Q: What does PBEsol give for NaCl-type AgCl?
A: The bulk modulus K is 57 GPa.
In experiments on it, the bulk modulus is 43.4 GPa (295 K, from elastic constants).

Task: estimate the PBE result for rhombohedral BaTiO3 (+1.5% strain applied along the [0001] axis).
Answer: cell volume per atom 13.6 Å³ per atom
As measured, unstrained BaTiO3 (R3m) has a volume of 12.84 Å³/atom (diffraction).

Task: estimate the PBEsol result for delta-TiH2 in Fm-3m, #225.
Answer: cell volume per atom 7.0 Å³ per atom
As measured, it has a volume of 7.42 Å³/atom (diffraction).

Task: estimate the PBEsol result for ordered Sn0.5Ge0.5O2 in I-4m2, #119 (-4.5% biaxial strain parallel to (100), zero out-of-plane strain).
Answer: energy difference ΔE with respect to the unstrained lattice 68.27 meV/atom and mean biaxial stress (tension positive) -21.78 GPa

Q: What does PBEsol on HSE06 bands + SOC give for Al2PAs in P3m1?
A: The 300 K electron mobility averaged over x, y and z is 213.8 cm²/Vs, the basal-plane electron mobility at 300 K is 269.6 cm²/Vs, the electron mobility along the c axis at 300 K is 102.0 cm²/Vs, the directionally averaged electron mobility in the plane of the applied strain at T = 300 K is 269.6 cm²/Vs, the μ_n (300 K, normal to strain plane) is 102.0 cm²/Vs and the orientation-averaged mobility of holes at 300 K is 237.5 cm²/Vs.

Task: estimate the r²SCAN result for HfCu2In in Fm-3m, #225.
Answer: average DOS within approximately ±0.2 eV of the Fermi level 0.292 states/eV per atom and mean carrier speed at the Fermi energy 8.002 10⁵ m/s

Task: estimate the PBEsol result for c-BN (-2% strain applied along the [110] axis).
Answer: G_H 398.6 GPa, Hill-averaged Young's modulus 902.1 GPa, energy difference ΔE with respect to the unstrained lattice 6.976 meV/atom, σ (uniaxial, tension positive) -19.19 GPa and ν (Hill average) 0.132
In experiments on BN (cubic, F-43m), the Poisson's ratio is 0.121 (298 K, isotropic aggregate average from single-crystal elastic constants). In experiments on unstrained BN (cubic, F-43m), the Young's modulus is 900 GPa. In experiments on unstrained BN (zincblende, F-43m), the shear modulus is 410 GPa (ceramic, resonance ultrasound spectroscopy with micromechanics correction).

Q: What does r²SCAN give for SnCu2 in I4/mmm?
A: The average DOS within approximately ±0.2 eV of the Fermi level is 0.256 states/eV per atom and the mean carrier speed at the Fermi energy is 11.47 10⁵ m/s.